Benchmark for BaNi2Si2 (Cmcm)

Volume
- calculated, DFT (r2SCAN): 19.73 Å³/atom
- calculated, DFT (PBE): 19.96 Å³/atom
- calculated, r2SCAN+rVV10: 19.43 Å³/atom
- expt.: 19.70 Å³/atom (diffraction)